KAg<sub>2</sub>PS<sub>4</sub> (I-42m)
functional: r2SCAN
volume: 22.7 Å³/atom
experimental value: volume = 22.56 Å³/atom (diffraction)

Sr<sub>24</sub>W<sub>7</sub>TeO<sub>48</sub> (P-1)
functional: r2SCANh
volume: 14.2 Å³/atom

K2SrAu4 (R-3m)
functional: r2SCAN+rVV10
volume: 33.5 Å³/atom

O-phase Ti<sub>2</sub>NbAl
functional: r2SCAN
volume: 16.8 Å³/atom

PdSnF6 (R-3)
functional: r2SCAN
volume: 14.1 Å³/atom

PbCl2-type BaBr<sub>2</sub>
functional: r2SCAN
volume: 34.6 Å³/atom
experimental value: volume = 33.90 Å³/atom (diffraction)

CoRh<sub>18</sub>Zn<sub>10</sub>B<sub>8</sub> (P4/mbm)
functional: r2SCAN
volume: 12.1 Å³/atom

Rb<sub>5</sub>DyO<sub>4</sub> (Pbca)
functional: r2SCAN
volume: 24.8 Å³/atom

sulvanite Cu3NbS4 (P-43m)
functional: r2SCAN
volume: 20.6 Å³/atom
experimental value: volume = 20.80 Å³/atom (294 K, diffraction)

beta-Ge3N4 (P63/m)
functional: r2SCAN
volume: 12.3 Å³/atom

Nb<sub>5</sub>Si<sub>3</sub> (P6<sub>3</sub>/mcm)
functional: r2SCAN+rVV10
volume: 16.1 Å³/atom
experimental value: Nb5Si3 (I4/mcm): volume = 15.91 Å³/atom (diffraction)

In<sub>8</sub>As<sub>8</sub>SeS<sub>31</sub> (P1)
functional: HSEsol
volume: 25.5 Å³/atom

Sc4Te2Se (R-3m)
functional: PBEsol
volume: 23.4 Å³/atom

Ta2Ga3Al3 (P-4m2)
functional: r2SCAN
volume: 15.6 Å³/atom

EuTl<sub>3</sub> (P6<sub>3</sub>/mmc)
functional: r2SCAN+rVV10
volume: 27.8 Å³/atom
experimental value: EuTl3 (Pm-3m): volume = 26.26 Å³/atom (diffraction)

Be<sub>15</sub>InSn<sub>16</sub>P<sub>32</sub> (P-4)
functional: r2SCAN
volume: 20.2 Å³/atom

Ta<sub>54</sub>C (P4/mmm), NM calculation
functional: r2SCAN
volume: 17.9 Å³/atom

CdGa2SnN4 (I-42m)
functional: r2SCAN
volume: 13.3 Å³/atom

InSbTe<sub>3</sub> (R3m)
functional: r2SCANh
volume: 33.3 Å³/atom

InGeSe3 (P-31m)
functional: r2SCAN
volume: 26.9 Å³/atom

KCaBr<sub>3</sub> (Pnma)
functional: r2SCAN
volume: 33.3 Å³/atom

Ba4MgAg3 (Pmm2)
functional: PBEsol
volume: 36.0 Å³/atom

beta-WP<sub>2</sub>
functional: r2SCAN
volume: 14.8 Å³/atom
experimental value: volume = 14.64 Å³/atom (diffraction)

Ag2SnTe2S (Cc)
functional: r2SCAN
volume: 30.2 Å³/atom

Ta<sub>18</sub>RhGe<sub>11</sub> (C2), NM calculation
functional: r2SCAN
volume: 16.5 Å³/atom

Y<sub>4</sub>Ni<sub>4</sub>Ga (C2/m)
functional: r2SCAN
volume: 19.2 Å³/atom

Sc<sub>2</sub>In<sub>4</sub>O<sub>9</sub> (P-3c1)
functional: r2SCAN+rVV10
volume: 12.3 Å³/atom

Eu<sub>5</sub>Ru<sub>2</sub>O<sub>12</sub> (C2/m)
functional: r2SCAN
volume: 13.8 Å³/atom

cubic Laves phase LaAl<sub>2</sub>
functional: r2SCAN
volume: 22.3 Å³/atom

Hf<sub>2</sub>MoIn (Fm-3m)
functional: r2SCAN+rVV10
volume: 19.5 Å³/atom

ferroelectric perovskite CdTiO<sub>3</sub> (Pna2<sub>1</sub>)
functional: HSE06
volume: 11.0 Å³/atom
experimental value: volume = 11.03 Å³/atom (diffraction)

Na2TlSb4 (Pbam)
functional: r2SCAN+rVV10
volume: 30.7 Å³/atom